{"compound": "Ag2InGaTe4", "space_group": "I-4", "method": "r²SCAN", "volume per atom [Å³ per atom]": 32.3}
{"compound": "HfV3O9", "space_group": "P2_1/c, #14", "method": "r2SCAN+U", "volume per atom [Å³ per atom]": 13.7}
{"compound": "tetragonal perovskite sodium tantalum oxide", "experimental value": "NaTaO3 (Pnma): volume = 11.74 Å³/atom (diffraction)", "method": "r²SCAN", "volume per atom [Å³ per atom]": 11.9}
{"compound": "Pd2ZrGa", "space_group": "Fm-3m, #225", "method": "r²SCAN", "volume per atom [Å³ per atom]": 16.5}
{"compound": "KMnAs", "space_group": "P4/nmm", "method": "r²SCAN", "volume per atom [Å³ per atom]": 24.8}
{"compound": "Zr2BS", "space_group": "P6_3/mmc, #194", "method": "GGA-PBEsol", "volume per atom [Å³ per atom]": 16.0}
{"compound": "Sc3CoC4", "space_group": "Immm, #71", "experimental value": "volume = 11.11 Å³/atom (293 K, diffraction)", "method": "r²SCAN", "volume per atom [Å³ per atom]": 11.1}
{"compound": "calcium metagermanate (CaGeO3)", "space_group": "Cmcm, #63", "experimental value": "CaGeO3 (Pnma): volume = 10.32 Å³/atom (diffraction)", "method": "r²SCAN", "volume per atom [Å³ per atom]": 10.4}